Simulation summary

LaI in P63/mmc by r2SCAN meta-GGA -> atomic volume 33.4 Å^3/atom [measured: volume 32.46 Å³/atom (diffraction)]
trigonal GaBP2 in No. 156, P = 3 GPa by WC -> atomic volume 15.3 Å^3/atom